DFT-r2SCAN predicts that bütschliite K₂Ca(CO₃)₂ has a cohesive energy per atom of 5.45 eV per atom. DFT-PBE gives bismuthinite (Bi₂S₃) in Pnma (remark: the highest polar mode's) a TO phonon wavenumber at the Brillouin zone centre of 288 cm^-1. Measurements on NaLiHSiB3O8 (P21/c) find a volume of 9.90 Å³/atom (298 K, diffraction). HSE06+D3 predicts that jadarite (NaLiHSiB₃O₈) has an atomic volume of 10 Å3/atom. Experiment gives YN (Fm-3m) a = 4.877 Å (NaCl type, 296 K). revPBE+D3 gives rock-salt YN in Fm-3m a lattice parameter a of 4.860 Å. In the lab, CoP (Pnma) shows a formation enthalpy of -125.5 kJ/mol (rhomb, 298 K). r2SCANh predicts that orthorhombic CoP has an E_form of -0.4 eV per atom. In experiments on ZrI3 (P63/mcm), the volume is 37.78 Å³/atom (diffraction). r2SCAN+D3 predicts that ZrI₃ in Pmmn has an atomic volume of 39 Å3/atom. In experiments on AgCl (Fm-3m), the electronic permittivity is 3.97. r2SCAN+D3 predicts that chlorargyrite (AgCl) has an ion-clamped dielectric constant of 4.59. When CrCl3 (rhombohedral low-temperature phase, R-3) is measured, the saturation moment per atom is 0.75 μB (in a saturating field, 2 K, magnetization). revTPSS predicts that CrCl3 in C2/m has a net spin moment of 0.8 Bohr magnetons per atom. vdW-DF-cx gives FeCr₂O₄ in Fd-3m a spin contribution to the Fe magnetic moment of 3.06 Bohr magnetons and a spin contribution to the Cr magnetic moment of 2.32 Bohr magnetons. When Sn (Fd-3m) is measured, the volume is 34.19 Å³/atom (diffraction). PBE+D3 gives alpha-Sn an atomic volume of 35 Å3/atom. Measurements on GdN (Fm-3m) find a = 4.99 Å (NaCl type). BEEF-vdW predicts that GdN in Fm-3m has a lattice parameter a of 5.013 Å. In experiments on ThC2 (C2/c), the cohesive energy is 7.35 eV per atom (monoclinic, atomization energy from thermochemical data at 298 K). DFT-r2SCAN gives alpha-ThC2 in C2/c a cohesive energy per atom of 7.44 eV per atom. Experimentally, KI (Fm-3m) has a longitudinal speed of sound of 2.623 km/s, a transverse speed of sound of 1.375 km/s (rock salt, single crystal, 300 K, Hill average of single-crystal constants, ultrasonic pulse) and a Debye temperature of 131 K (calorimetric, limit T to 0 K). DFT (LDA) gives rocksalt KI a longitudinal sound speed c_l of 2.73 km/s, a v_T of 1.45 km/s and a characteristic Debye temperature Θ of 132 K. vdW-DF3-opt2 gives Pb₃(B₃O₇)(NO₃) in Pnma an E_form of -1.7 eV per atom. DFT-r2SCAN predicts that AuIn₂ in Fm-3m has a compression modulus of 68 GPa. DFT-HSE06 predicts that In₂BP₃O₁₂ in P6₃/m has an E_form of -2.2 eV per atom.